DFT (r2SCAN) predicts that Pd6GaSe2 (I4mm) has a net magnetic moment μ of 0.00 μ_B/atom.

DFT (r2SCAN) gives Zr2InC MAX phase an atomic volume of 18.4 Å³/atom.

HSE06 (on a learned potential's structures, which DFT didn't relax again where its forces were small, with any size correction from that potential's own relaxations, and in HSE06's lattice) predicts that CaTaO2N (calcium tantalum oxynitride) (Pmc2_1) has an O vacancy migration barrier along the lowest-energy path (HSE06) of 0.42 eV.

r2SCAN+rVV10 predicts that SrMg2In2 (I4/mmm) has an E_f of -0.38 eV/atom.

RPBE predicts that triclinic Cu4O(AsO4)2(010) surface (slab: large) (remark: relaxed again to a b axis 7% longer than its try's) has a RPBE-calculated hydrogen adsorption energy ΔE_H* of -0.56 eV.

DFT (r2SCAN) gives α-lithium metaaluminate (R-3m) (no spin) an E_f of -2.97 eV/atom. When LiAlO2 (P41212) is measured, the formation enthalpy is -1190 kJ/mol (298 K, Kubaschewski's thermochemical tables).

r2SCAN+rVV10 predicts that CdIn4P4S (R3m) has a flatness of the equilibrium crystal shape of 1 and a Wulff-shape surface energy Σγ_hkl A_hkl/ΣA_hkl of 0.80 J/m^2.

hybrid DFT (HSE06) predicts that BaY2O4 (barium yttrium oxide) (Pnma) has a calculated minimum direct band gap of 4.85 eV, a density of 5.81 g/cm³ and an energy relative to competing phases of -19 meV per atom.

rev-vdW-DF2 predicts that TbAgTe2 (P-42_1m) has a density of 7.44 g/cm³ and an energy relative to competing phases of 20 meV per atom.

the study of a defect (r2SCAN, against HSE06's band edges) predicts that interstitial Na in PbZrO3 (Pbam) has a defect formation energy for a midgap Fermi level, minimized over the allowed atomic chemical potentials of 1.56 eV and a ΔE_f of the interstitial (E_F at mid-gap, μ of the pure element) of 0.00 eV.

DFT (r2SCAN) gives Ag3AsSe3 (R3c) an ε_elec from r2SCAN of 9.66.

DFT (r2SCAN) gives spinel NiRh2S4 (remark: the magnetic order is undecided) a maximum atomic magnetic moment μ_max of 0.62 μ_B, a magnetization of 0.00 T, a magnitude of the spin polarization at the Fermi level of 0.00 % and an energy of the lowest non-ferromagnetic order relative to the ferromagnetic state of -7 meV per magnetic atom.

DFT (r2SCAN) predicts that PrEuRuH6 (F-43m) (remark: 4f levels left out) has a calculated energy band gap of 0.00 eV.

BEEF-vdW, on RPBE's structures predicts that MnNi2(116) surface (I4_1/amd) has a BEEF-vdW hydrogen adsorption energy E_ads of -0.41 eV, a BEEF-vdW nitrogen adsorption energy E_ads of -0.46 eV and a BEEF-vdW adsorption energy difference (H minus N) of 0.04 eV.

DFT (r2SCAN) predicts that the (201) surface of Sc6As2S (C2/m) has a γ_surf of 1.26 J/m^2.

DFT (r2SCAN) predicts that an interstitial O atom (O(i)) in Zr2V2C3 (C2/m) has a binding energy of a single interstitial O atom of 3.70 eV, an effective volume of one added oxygen atom of -0.2 Å3 and a difference in total cell magnetic moment (with minus without one interstitial O atom) of 0.00 μ_B.